{"formula": "NbWSSe3", "sg": "P3m1", "xc": "GFN1-xTB (tight binding)", "volume per atom [Å3/atom]": 17.8}
{"formula": "Sr2TiRuO6", "sg": "I4/m", "xc": "PBEsol", "remark": "doubtful", "volume per atom [Å3/atom]": 11.8}
{"formula": "Pt3Ni5Ge3Si5", "sg": "Pm", "case": "ε_biax = +0.5% in the (001) plane", "xc": "PBEsol", "volume per atom [Å3/atom]": 13.6}
{"formula": "BaAg2ZrTe4", "sg": "Cmm2", "xc": "PBE", "volume per atom [Å3/atom]": 35.5}
{"formula": "LaYAl2O6", "sg": "P4/mmm", "case": "at 1.5 GPa", "xc": "PBEsol", "volume per atom [Å3/atom]": 10.3}
{"formula": "Ge2SiC", "sg": "Pmm2", "case": "uniaxial [010] strain of +2%", "xc": "WC", "volume per atom [Å3/atom]": 16.4}
{"formula": "ordered Sn0.2Si0.8C", "sg": "R3m", "case": "ε_biax = -1.5% in the (10-10) plane", "xc": "GFN1-xTB (tight binding)", "volume per atom [Å3/atom]": 11.4}
{"formula": "InGaO3", "sg": "R32", "case": "ε_biax = -2.4% in the (0001) plane", "xc": "RPBE", "volume per atom [Å3/atom]": 11.8, "observed": "unstrained InGaO3 (P63/mmc): volume 11.42 Å³/atom (diffraction)"}
{"formula": "WMoS2Se2", "sg": "P3m1", "case": "ε_biax = +2% in the (0001) plane", "xc": "GFN1-xTB (tight binding)", "volume per atom [Å3/atom]": 18.9}
{"formula": "Sr2Cu3O4Cl2", "sg": "I4/mmm", "xc": "PW91", "remark": "doubtful", "volume per atom [Å3/atom]": 17.7, "observed": "volume 17.07 Å³/atom (diffraction)"}
{"formula": "cubic perovskite BTO", "xc": "PBE+U", "volume per atom [Å3/atom]": 13.2, "observed": "volume 12.87 Å³/atom (diffraction)"}
{"formula": "Zn3SSeTe", "sg": "Cm", "xc": "revPBE+D3(BJ)", "volume per atom [Å3/atom]": 23.5}
{"formula": "ordered In0.375Al0.625Sb", "sg": "Cm", "xc": "PBEsol", "volume per atom [Å3/atom]": 31.1}
{"formula": "rhombohedral antimony triiodide", "sg": "R-3", "xc": "PET-OMat-S+D3(BJ) (machine-learned potential)", "volume per atom [Å3/atom]": 40.4, "observed": "volume 42.20 Å³/atom (diffraction)"}
{"formula": "Li4TaBiNb2O12", "sg": "R3", "case": "uniaxial [0001] strain of +1.5%", "xc": "r2SCAN+D3(BJ)", "volume per atom [Å3/atom]": 10.7}
{"formula": "MoRu", "sg": "R-3m", "xc": "r²SCAN", "volume per atom [Å3/atom]": 14.6}
{"formula": "copper(II) oxide (CuO)", "sg": "P42/mmc", "xc": "MACE-MPA-0 (machine-learned potential)", "volume per atom [Å3/atom]": 11.2, "observed": "CuO (C2/c): volume 10.13 Å³/atom (diffraction)"}
{"formula": "Ga3AlN3As", "sg": "P3m1", "xc": "PBE", "volume per atom [Å3/atom]": 14.2}
{"formula": "KRbY2Cd2As4", "sg": "Cm", "case": "ε_biax = -1.5% in the (001) plane", "xc": "PBEsol", "volume per atom [Å3/atom]": 25.9}
{"formula": "ordered Si0.5Ge0.5", "sg": "Pmma", "case": "at p = 1.5 GPa", "xc": "SCAN", "volume per atom [Å3/atom]": 21.0}
{"formula": "KBiTiO4", "sg": "P4/nmm", "xc": "PBEsol", "volume per atom [Å3/atom]": 13.8}
{"formula": "ZrNbN2", "sg": "P-6m2", "case": "ε_biax = +1% in the (0001) plane", "xc": "MACE-MPA-0 (machine-learned potential)", "volume per atom [Å3/atom]": 11.6}
{"formula": "ordered GeS0.5Te0.5", "sg": "Pm", "case": "ε_biax = +2% in the (001) plane", "xc": "PBEsol", "volume per atom [Å3/atom]": 25.0}
{"formula": "GaAl5As6", "sg": "Pmm2", "xc": "PBEsol", "volume per atom [Å3/atom]": 22.9}